{"compound": "Tl2GeSe3", "space_group": "P-1", "method": "DFT-HSE06", "calculated min. direct gap [eV]": 1.660, "experiment": "band gap = 1.7 eV (triclinic)"}
{"compound": "Ge3Si4C3", "space_group": "Cm", "system": "at a pressure of 4 GPa", "method": "PET-OMAD-S (machine-learned potential)", "average volume per atom [Å3/atom]": 13.7}
{"compound": "theta-aluminium oxide", "system": "ε_[100] = +1.2%, uniaxial", "method": "DFT-HSE06", "lattice parameter a [angstrom]": 11.94, "length of lattice vector b [angstrom]": 2.901, "c lattice constant [angstrom]": 5.596, "crystallographic density D_x [g/cm3]": 3.602, "mean nearest-neighbour distance [angstrom]": 1.785, "shortest center-to-vertex distance in the O coordination polyhedron [angstrom]": 1.753, "experiment": "Al2O3 (C2/m): a = 11.795, b = 2.91, c = 5.621 Å (powder, diffraction structure refinement, on the paper's own axes); unstrained Al2O3 (θ, C2/m): density = 3.56 g/cm³ (293 K)"}
{"compound": "C4H3N3", "space_group": "Pc", "method": "mTASK", "calculated band-gap energy [eV]": 5.32}
{"compound": "Pb2SnTiO6", "space_group": "P4mm", "method": "DFT-r2SCAN", "m_h* (harmonic average over directions) [m_e]": 0.633, "energy per atom referenced to the Fm-3m structure [meV/atom]": -18.53}
{"compound": "V3Cr2C2N3", "space_group": "R3m", "method": "DFT-PBEsol", "average DOS within approximately ±0.2 eV of the Fermi level [states/eV per atom]": 0.802, "spin polarisation of the electronic states near the Fermi level [%]": 22.24, "largest on-site spin moment [Bohr magnetons]": 2.073}
{"compound": "YAu4Ga", "space_group": "Cmmm", "method": "DFT-PBEsol", "average DOS within approximately ±0.2 eV of the Fermi level [states/eV per atom]": 0.470, "arithmetic mean of the Voigt and Reuss shear moduli [GPa]": 32.81, "isotropic Young's modulus in the Voigt–Reuss–Hill (VRH) scheme [GPa]": 90.92, "Hill-averaged Poisson ratio": 0.385, "polycrystalline longitudinal elastic wave velocity v_l [km s⁻¹]": 3.580, "transverse elastic wave velocity in the polycrystal [km s⁻¹]": 1.546}
{"compound": "Pb3Te2Br2", "space_group": "C2/m", "method": "r2SCAN0", "threshold energy for strong absorption (10 per micrometer) [eV]": 2.953, "optical reflectivity at a wavelength of 589 nm [%]": 27.37, "refractive index at 589 nm": 3.194, "k at 589 nm": 0.000, "refractive index at 193 nm": 0.981, "k at 193 nm": 1.917}
{"compound": "HfZrSe4", "space_group": "P2/m", "method": "r2SCAN+rVV10", "average volume per atom [Å3/atom]": 25.5}
{"compound": "Zn3STe2", "space_group": "P1", "method": "DFT-HSE06", "average volume per atom [Å3/atom]": 23.2}
{"compound": "CaAu2Sn7", "space_group": "I4/mmm", "system": "+2.25% uniaxial strain along [001], other dimensions held", "method": "DFT-r2SCAN", "average DOS within approximately ±0.2 eV of the Fermi level [states/eV per atom]": 0.404, "tension-positive uniaxial stress [GPa]": 1.690}
{"compound": "Ag4Al3", "space_group": "I4mm", "method": "DFT-r2SCAN", "lattice parameter a [angstrom]": 2.857, "c lattice constant [angstrom]": 28.49, "crystallographic density D_x [g/cm3]": 7.318, "mean nearest-neighbour distance [angstrom]": 2.819}
{"compound": "Mg5SSe4", "space_group": "Immm", "method": "MACE-MPA-0 (machine-learned potential)", "min. optical phonon freq. at Γ (imag. as negative) [cm-1]": 84.48}
{"compound": "Xe (xenon)", "space_group": "P63/mmc", "system": "(0001)-plane biaxial strain: -1.2%", "method": "DFT (LDA)", "calculated band-gap energy [eV]": 5.81, "experiment": "unstrained Xe (Fm-3m): band gap = 9.3 eV (6 K, Wannier fit to the exciton series in reflectivity)"}
{"compound": "B2PN", "space_group": "Pm", "method": "GFN1-xTB (tight binding)", "highest Γ-point phonon frequency of the simulation cell [cm-1]": 1192, "configurational energy (Amm2 ordering taken as zero) [meV/atom]": 7.621}
{"compound": "TaNb2W4Ti", "space_group": "R-3m", "method": "DFT-PBEsol", "average DOS within approximately ±0.2 eV of the Fermi level [states/eV per atom]": 0.870, "arithmetic mean of the Voigt and Reuss shear moduli [GPa]": 79.20, "isotropic Young's modulus in the Voigt–Reuss–Hill (VRH) scheme [GPa]": 214.1, "single-crystal elastic constant C11 [GPa]": 341.2, "single-crystal elastic constant C12 [GPa]": 191.8, "single-crystal elastic constant C13 [GPa]": 191.0}